[r2SCAN meta-GGA] PbS2Sb (P6_3/mmc): density of states within about 0.2 eV of the Fermi energy = 0.319 states/eV per atom
[optB86b-vdW] ZrTiSiGe (Pmm2): density of states within about 0.2 eV of the Fermi energy = 0.404 states/eV per atom
[MS2] intermetallic Fe6PtCo (P4/mmm), biaxially strained by +1.5% in the (110) plane: density of states within about 0.2 eV of the Fermi energy = 0.458 states/eV per atom, spin polarization P close to the Fermi level = -33.67 %, maximum site-projected spin moment = 2.855 Bohr magnetons
[DFT (PBE)] KCuVN2 (P-4m2), +1% uniaxial strain along [110]: density of states within about 0.2 eV of the Fermi energy = 0.344 states/eV per atom, spin polarization P close to the Fermi level = 66.76 %, maximum site-projected spin moment = 0.940 Bohr magnetons
[r2SCAN meta-GGA] α-tungsten monoboride (I4_1/amd), (001) in-plane biaxial strain of +1.6%, no out-of-plane cell relaxation: density of states within about 0.2 eV of the Fermi energy = 0.291 states/eV per atom, strain energy Es = 12.81 meV atom⁻¹, mean in-plane normal stress in the tension-positive convention = 12.30 GPa
[DFT-LDA] FeS2Se2V (P-6m2), lattice parameters set to FeTaS2Se2 values: density of states within about 0.2 eV of the Fermi energy = 0.763 states/eV per atom, spin polarization P close to the Fermi level = -37.15 %, maximum site-projected spin moment = 1.555 Bohr magnetons
[AM05] AuAgO (F-43m): density of states within about 0.2 eV of the Fermi energy = 0.995 states/eV per atom, average Fermi velocity = 1.412 10⁵ m/s
[DFT (PBEsol)] D03 Fe3Ga: density of states within about 0.2 eV of the Fermi energy = 0.810 states/eV per atom, average Fermi velocity = 2.593 10⁵ m/s, spin polarization P close to the Fermi level = -40.93 %, maximum site-projected spin moment = 2.362 Bohr magnetons; vs experiment: ordered moment = 2.5 μB (for Fe)
[DFT (PBEsol)] intermetallic Pt2Cu3 (R-3m), (11-20) in-plane biaxial strain of +2%, no out-of-plane cell relaxation: density of states within about 0.2 eV of the Fermi energy = 0.505 states/eV per atom
[DFT (PBE)] IrPd2NiGe2 (iridium palladium nickel germanide) (P-4m2): density of states within about 0.2 eV of the Fermi energy = 0.383 states/eV per atom
[DFT (PBEsol)] PbSi2 (P3m1): density of states within about 0.2 eV of the Fermi energy = 0.107 states/eV per atom
[SCAN] ZrWC2 (zirconium tungsten carbide) (Pmm2), ε_[001] = -3%, uniaxial: density of states within about 0.2 eV of the Fermi energy = 0.660 states/eV per atom, average Fermi velocity = 3.192 10⁵ m/s
[DFT (PBE)] Cu4S2SeTe (P3m1): density of states within about 0.2 eV of the Fermi energy = 0.700 states/eV per atom
[r2SCAN+D3(BJ)] BiSbTe3 (C2/m) (remark: doubtful): density of states within about 0.2 eV of the Fermi energy = 0.034 states/eV per atom
[DFT-LDA] rock-salt tantalum(IV) carbide: density of states within about 0.2 eV of the Fermi energy = 0.312 states/eV per atom, average Fermi velocity = 9.668 10⁵ m/s, direction-averaged ωp = 8.219 eV, product of resistivity and electron mean free path, averaged over directions = 6.978 10⁻¹⁶ Ω m²; vs experiment: plasma energy = 7.9 eV (fit to optical phase data)
[r2SCAN+rVV10] BiS4SbSn (R3m): density of states within about 0.2 eV of the Fermi energy = 0.447 states/eV per atom